Simulation summary

## Fe2Pt2PdNi (space group Cm)
EAM (force field) results
V/N: 12.8 Å³/atom

## tetragonal Sn3YLa4 (space group I4/mcm)
PBEsol results
V/N: 30.0 Å³/atom

## rhombohedral Ir3Nb (space group R-3m)
SevenNet-0 (machine-learned potential) results
V/N: 15.2 Å³/atom
experimental value: Ir3Nb (Pm-3m): volume 14.75 Å³/atom (diffraction)

## Hf3ZrIr4Ni4 (space group Cm)
r²SCAN+rVV10 results
V/N: 15.5 Å³/atom

## monoclinic GaZn8Ag2 (space group C2/m)
PET-OMat-S (machine-learned potential) results
V/N: 15.9 Å³/atom

## triclinic PtCo (space group P-1)
EAM (force field) results
V/N: 12.9 Å³/atom
experimental value: PtCo (P4/mmm): volume 13.34 Å³/atom (diffraction)

## Sr2HgGe (space group Fm-3m)
PET-OMAD-S (machine-learned potential) results
V/N: 28.6 Å³/atom

## monoclinic GaLaTeS (space group Pm)
PBEsol results
V/N: 25.0 Å³/atom